First-principles data

With PET-OMat-S (machine-learned potential), we obtain for AlFe in Pm-3m a cell volume per atom of 12 Å^3/atom. When it is measured, the volume is 12.32 Å³/atom (diffraction). With LDA, we obtain for Ni2CuIn in P4/mmm a density of electronic states g(E) within roughly 0.2 eV on either side of the Fermi level of 0.321 states/eV per atom. With PBEsol, we obtain for La₃Au₂ in No. 167 a cell volume per atom of 29 Å^3/atom. Calculations on Al₈P₃Sb₅ in No. 156 (in the Ga₈P₃Sb₅ lattice) with HSE12s yield a calculated minimum direct energy gap of 0.644 eV. With PBEsol, we obtain for IrB2 in Pmmn a heat of formation of -0.1 eV atom⁻¹. Calculations on Zn₃Hg₂S₄Se in No. 119 with HSE06 yield a calculated bandgap of 1.3 eV. Calculations on PdCu2Zn2 in R-3m with GAM yield a density of electronic states g(E) within roughly 0.2 eV on either side of the Fermi level of 0.257 states/eV per atom. With rev-vdW-DF2, we obtain for alpha-nitrogen(IV) oxide a calculated minimum direct energy gap of 2.687 eV.